Simulation summary

PBE+D3 gives AuSbSSe in R3m (P = 2 GPa) a V/N of 27 A^3/atom. GW (G₀W₀@PBE) predicts that ordered Sn₀.₅Si₀.₅O₂ in Pnc2 has a calculated band gap of 4.3 eV. GGA-PBEsol gives Hf2ZrTiN4 in P2/m (-1% biaxial strain in the (001) plane) an a-axis lattice constant of 5.398 angstrom, a length of lattice vector b of 3.126 angstrom, a unit cell dimension c of 5.492 angstrom, a volumetric mass density of 10.48 g/cc, a mean nearest-neighbour distance of 2.207 angstrom and a shortest Hf–X distance (X in the first shell) of 2.203 angstrom. PET-OMAD-S (machine-learned potential) predicts that ordered In₀.₅Ga₀.₅P₀.₅As₀.₅ in P3m1 (+2.4% (0001) biaxial strain) has a V/N of 25 A^3/atom. PET-OMAD-S (machine-learned potential) predicts that Pt2Ge in P63/mmc (at 6 GPa) has a V/N of 15 A^3/atom. GGA-PBEsol predicts that a 2D slab of FeMnP₂Se₆ (lattice parameters set to MnFeP₂S₆ values) has an E_vac − E_CBM of 4.1 eV. GGA-PBE gives NiCoFe in P3m1 (+1.5% (0001) biaxial strain) an a-axis lattice constant of 2.536 angstrom, a unit cell dimension c of 6.132 angstrom, a volumetric mass density of 8.431 g/cc, a mean nearest-neighbour distance of 2.506 angstrom, a shortest Ni–X distance (X in the first shell) of 2.504 angstrom and a maximum first-shell bond length around nickel of 2.536 angstrom. r²SCAN gives tetragonal perovskite RuSrO₃ in I4/mcm (-3% equibiaxial strain in (001), other strain components zero) a mean nearest-neighbour distance of 2.060 angstrom, a shortest Sr–X distance (X in the first shell) of 2.495 angstrom and a maximum first-shell bond length around strontium of 3.041 angstrom. rSCAN gives FeLiP in P4/nmm (uniaxial [001] strain of +3%) a density of states within about 0.2 eV of the Fermi energy of 0.492 states/eV per atom. GGA-PBE gives Li₂SbNbO₆ in R3 a calculated Eg^dir of 3.022 eV. optB88-vdW predicts that VTaN₂ in P-6 has a density of states within about 0.4 eV of the Fermi energy of 0.227 states/eV per atom. HSE06@PBE predicts that TeO3 in R-3c has a calculated band gap of 2.4 eV. Measurements on TeO3 (R-3c) find an optical gap of 3.1 eV (at an unstated temperature, by diffuse reflectance).